monoclinic ordered ZnSn0.5Ge0.5N2 in Pc by PBE => effective mass of electrons 0.10 m_e
tetragonal CeHfN2(110) surface in P4/mmm, 9.5 Å film by PBEsol => surface energy per unit area 0.98 J/m^2
L12 Ni3Fe in Pm-3m, (111) surface, 8.2 Å film by PBEsol => density of states within about 0.2 eV of the Fermi energy 0.861 states/eV per atom, DOS spin polarization near EF -69.19 %, largest local magnetic moment (spin contribution) 2.966 Bohr magnetons
InGaAsBi in Pmm2 by PBE => density of states within about 0.4 eV of the Fermi energy 0.148 states/eV per atom
cubic ordered Sn0.375Si0.125Ge0.5 in P-43m by WC+SOC => density of states within about 0.4 eV of the Fermi energy 0.082 states/eV per atom
monoclinic AgCuF4 in P2_1/c by PET-MAD-S 1.6+D3(BJ) (machine-learned potential) => heat of formation -1.52 eV atom⁻¹
face-centered cubic Cu(111) surface, 12.6 Å film by r2SCAN => work function Φ 4.80 eV [experimental value: work function 4.86 eV (single crystal, (111) face, photoelectric)]
tetragonal Zn2CdF2Br4 in I4/mmm by PBEsol => effective mass of electrons 0.25 m_e
monoclinic Si8C7Ge in Pm, B_C (site 7 of 7), 14.3% B by r2SCAN (remark: doubtful) => density of states within about 0.4 eV of the Fermi energy 0.042 states/eV per atom
monoclinic ordered Hf0.5Zr0.5O2(001) surface in P2_1/c, 8.0 Å film by HSE03 => electron affinity 2.64 eV
beta-Si3N4 by PBE => V/N 10.6 Å3/atom [experimental value: volume 10.39 Å³/atom (150 K, diffraction)]
rhombohedral ordered Cd0.5Hg0.5Te(11-20) surface in R3m, 4.6 Å film by LAK (remark: doubtful: it includes the strain energy of another functional's geometry) => surface energy per unit area 0.16 J/m^2
PtNiGeSi, (110) film, about 7 Å thick ({110} on the underlying tetragonal axes) by PBE => work function Φ 4.88 eV
orthorhombic Fe3CoB2(110) surface in Fmm2, 7.2 Å film by PBE => density of states within about 0.2 eV of the Fermi energy 0.769 states/eV per atom, DOS spin polarization near EF -37.75 %, largest local magnetic moment (spin contribution) 2.568 Bohr magnetons
delafossite LaCuO2, Zn_Cu, 1 in 8 by PBEsol => a 3.824 Å, c-axis length 16.85 Å, doped-site bond distance d_avg, averaged over the 2 nearest neighbours 1.843 Å, per-atom volume change ΔV/V0 0.541 %
MnP-type PdGe in Pnma, (001) surface, 9.3 Å film by r2SCAN+D3(BJ)-ATM (remark: doubtful) => density of states within about 0.2 eV of the Fermi energy 0.453 states/eV per atom
LaPd2As2 in I4/mmm, (100) surface, 6.5 Å film by PBE => surface energy per unit area 1.01 J/m^2
Zr2CS MAX phase, Sc_Zr, 1 in 16 by r2SCAN => substitutional energy -0.13 eV
orthorhombic InGa2P3 in Cmc2_1 by r2SCAN => a 3.939 Å, cell length b 20.59 Å, c-axis length 6.501 Å, mass density 4.375 g/cm³, average nearest-neighbor distance 2.386 Å, minimum nearest-neighbour distance 2.353 Å
D022 VAl3 in I4/mmm by PBEsol => mean Fermi velocity ⟨vF⟩ 2.137 10⁵ m/s
CdZn5TeS2Se3 in Cm by LDA => V/N 22.3 Å3/atom
Sr7Ca in Fm-3m by PBE => heat of formation 0.01 eV atom⁻¹
CeFeCoGe2 in I-4m2 by PBEsol => a 3.993 Å, c-axis length 9.868 Å, mass density 8.448 g/cm³, average nearest-neighbor distance 2.472 Å, minimum nearest-neighbour distance 2.313 Å
hexagonal ordered W0.5Mo0.5Te2 in P-6m2, Nb_W, 1 in 4 by rev-vdW-DF2 => a 3.552 Å, c-axis length 14.00 Å, doped-site bond distance d_avg, averaged over the 6 nearest neighbours 2.786 Å, per-atom volume change ΔV/V0 0.372 %